| compound | symmetry | case | experimental value | method | remark | result |
|---|---|---|---|---|---|---|
| Zn6SSeTe4 | Cm | - | - | HISS+SOC | - | calculated band gap 2.20 eV |
| Ti4GaAlN2 | P-6m2 | - | - | DFT (PBEsol) | - | density of states within about 0.2 eV of the Fermi level 0.432 states/eV per atom |
| Pd3Cr | I4/mmm | pressurized to 10 GPa | - | DFT (PBEsol) | - | volume 13.4 Å³ per atom |
| cubic BaSi2 | - | biaxially strained by +2.4% in the (001) plane | BaSi2 (Pnma): smallest direct gap 1.39 eV (film, 500 nm, 295 K, direct absorption edge from photocurrent spectrum) | GW (G0W0 from r2SCAN) | doubtful | calculated smallest direct gap 0.327 eV |